* Nb2CN in Pm, (100) plane strained biaxially by -3%, remaining dimensions unchanged: DFT-PBEsol average DOS within approximately ±0.4 eV of the Fermi level 0.369 states/eV per atom, total energy per atom referenced to zero strain 48.55 meV atom⁻¹, average in-plane stress (tensile positive) -25.98 GPa
* tantalum vanadium carbide Ta5VC6 in P-3m1, under uniaxial strain of +3% in the [11-20] direction, other dimensions fixed: DFT-PBE average DOS within approximately ±0.4 eV of the Fermi level 0.386 states/eV per atom, total energy per atom referenced to zero strain 15.82 meV atom⁻¹, σ_uniaxial (tensile > 0) 15.95 GPa
* CuGe2Zn3O6 in P4mm, pressure: 1.5 GPa: rev-vdW-DF2 (remark: doubtful) average DOS within approximately ±0.4 eV of the Fermi level 0.155 states/eV per atom
* hafnium titanium tantalum oxide Hf2TiTaO8 in P2/m: DFT-PBE average DOS within approximately ±0.4 eV of the Fermi level 0.289 states/eV per atom, DOS spin polarization near EF 50.85 %, largest atomic spin magnetic moment 0.482 Bohr magnetons
* cobalt monoaluminide in P-3m1, keeping the CoFe lattice: PW91 average DOS within approximately ±0.4 eV of the Fermi level 0.882 states/eV per atom
* niobium tungsten molybdenum sulfide Nb2WMoS8 in P-6m2, under uniaxial strain of +1% in the [11-20] direction: GFN1-xTB (tight binding) (remark: doubtful: it relaxed to a cell whose proportions differ from the given one's by over 8%) average DOS within approximately ±0.4 eV of the Fermi level 0.485 states/eV per atom, total energy per atom referenced to zero strain 0.726 meV atom⁻¹, σ_uniaxial (tensile > 0) 1.242 GPa
* Mn2FeTe3 in R-3c, at 8 GPa: DFT-PBEsol average DOS within approximately ±0.4 eV of the Fermi level 0.988 states/eV per atom
* Mg2Pd intermetallic in P6_222, keeping the Mg2Ni lattice: DFT (LDA) average DOS within approximately ±0.4 eV of the Fermi level 0.346 states/eV per atom
* titanium silicide Ti2Si in Fd-3m: WC average DOS within approximately ±0.4 eV of the Fermi level 0.874 states/eV per atom
* titanium yttrium oxide Ti4Y2O9 in R3: DFT-PBE average DOS within approximately ±0.4 eV of the Fermi level 0.467 states/eV per atom
* magnesium mercury cobalt oxide MgHg2CoO4 in Cm: DFT (r2SCAN) average DOS within approximately ±0.4 eV of the Fermi level 0.390 states/eV per atom, largest atomic spin magnetic moment 2.419 Bohr magnetons
* titanium ruthenium iridium oxide TiRu2IrO8 in Pmmm, keeping the HfRu2IrO8 lattice: DFT-PBE average DOS within approximately ±0.4 eV of the Fermi level 0.580 states/eV per atom, DOS spin polarization near EF -4.29 %, largest atomic spin magnetic moment 0.186 Bohr magnetons
* hafnium tantalum nitride HfTaN2 in Amm2, under uniaxial strain of +3% in the [001] direction: DFT-PBEsol average DOS within approximately ±0.4 eV of the Fermi level 0.318 states/eV per atom, total energy per atom referenced to zero strain 14.40 meV atom⁻¹, σ_uniaxial (tensile > 0) 14.07 GPa
* niobium tin selenide NbSn3Se8 in P-6m2, under uniaxial strain of +1.2% in the [11-20] direction: PBE+D3(BJ) average DOS within approximately ±0.4 eV of the Fermi level 0.500 states/eV per atom, total energy per atom referenced to zero strain 0.874 meV atom⁻¹, σ_uniaxial (tensile > 0) 1.044 GPa
* Ga2B4N5As in Cm: rVV10 (remark: doubtful) average DOS within approximately ±0.4 eV of the Fermi level 0.115 states/eV per atom
* Zn4SO7 in F-43m: DFT-PBEsol average DOS within approximately ±0.4 eV of the Fermi level 0.141 states/eV per atom
* PbSi7C4Ge4 in P3m1, pressure: 7.5 GPa: DFT (LDA) average DOS within approximately ±0.4 eV of the Fermi level 0.279 states/eV per atom
* Ta2Si4C5 in R-3m, pressure: 4.5 GPa: DFT (r2SCAN) average DOS within approximately ±0.4 eV of the Fermi level 0.164 states/eV per atom
* ordered W0.5Mo1.5N in Pmm2: DFT (LDA) average DOS within approximately ±0.4 eV of the Fermi level 0.612 states/eV per atom
* molybdenum iron boride MoFeB in Fmmm, biaxially strained by +3% in the (001) plane: DFT-PBE average DOS within approximately ±0.4 eV of the Fermi level 0.677 states/eV per atom, largest atomic spin magnetic moment 2.149 Bohr magnetons, total energy per atom referenced to zero strain 23.21 meV atom⁻¹, average in-plane stress (tensile positive) 10.87 GPa
* Ti6CN5 in P2/m, under uniaxial strain of +3% in the [010] direction: DFT (r2SCAN) (remark: doubtful: the average over energy may be far from the value at the Fermi level itself, and can even change the other way) average DOS within approximately ±0.4 eV of the Fermi level 0.393 states/eV per atom
* cobalt nickel boride Co3Ni5B4 in Amm2, biaxially strained by -1% in the (001) plane: DFT-PBE average DOS within approximately ±0.4 eV of the Fermi level 0.881 states/eV per atom, DOS spin polarization near EF -26.37 %, largest atomic spin magnetic moment 0.760 Bohr magnetons, total energy per atom referenced to zero strain 2.618 meV atom⁻¹, average in-plane stress (tensile positive) -4.473 GPa
* NbSiC2 in P3m1: DFT-PBEsol average DOS within approximately ±0.4 eV of the Fermi level 0.358 states/eV per atom
* Pt4CuAl10 intermetallic in I4/mmm, under uniaxial strain of -1.2% in the [110] direction: DFT (LDA) average DOS within approximately ±0.4 eV of the Fermi level 0.365 states/eV per atom
* indium monoantimonide in Pmmn: DFT (r2SCAN) average DOS within approximately ±0.4 eV of the Fermi level 0.396 states/eV per atom
* PbC11 in P-6m2: GFN1-xTB (tight binding) average DOS within approximately ±0.4 eV of the Fermi level 0.100 states/eV per atom
* palladium chromium oxide PdCrO2 in C2/m: revPBE average DOS within approximately ±0.4 eV of the Fermi level 0.262 states/eV per atom, largest atomic spin magnetic moment 2.561 Bohr magnetons [measured: PdCrO2 (R-3m): ordered moment = 2.2 μB (for Cr, at 2 K, by neutron diffraction, on a single crystal)]
* TiTaCo8Cu2 intermetallic in R3m, under uniaxial strain of -2% in the [0001] direction: DFT-PBE average DOS within approximately ±0.4 eV of the Fermi level 1.229 states/eV per atom, DOS spin polarization near EF -47.26 %, largest atomic spin magnetic moment 1.026 Bohr magnetons
* ordered Ta0.5Nb0.5Ru in P4mm, biaxially strained by +1.5% in the (110) plane: r²SCAN+D3(BJ)-ATM average DOS within approximately ±0.4 eV of the Fermi level 0.744 states/eV per atom
* ZnMnSSe in R3m: DFT-PBEsol average DOS within approximately ±0.4 eV of the Fermi level 0.245 states/eV per atom, largest atomic spin magnetic moment 4.045 Bohr magnetons
* manganese silicide Mn5Si3 in P6_3/mcm, biaxially strained by -1.5% in the (0001) plane: DFT-PBE average DOS within approximately ±0.4 eV of the Fermi level 1.225 states/eV per atom, total energy per atom referenced to zero strain 8.507 meV atom⁻¹, average in-plane stress (tensile positive) -7.651 GPa
* Ru11Rh intermetallic in Pmm2: DFT-PBE average DOS within approximately ±0.4 eV of the Fermi level 0.886 states/eV per atom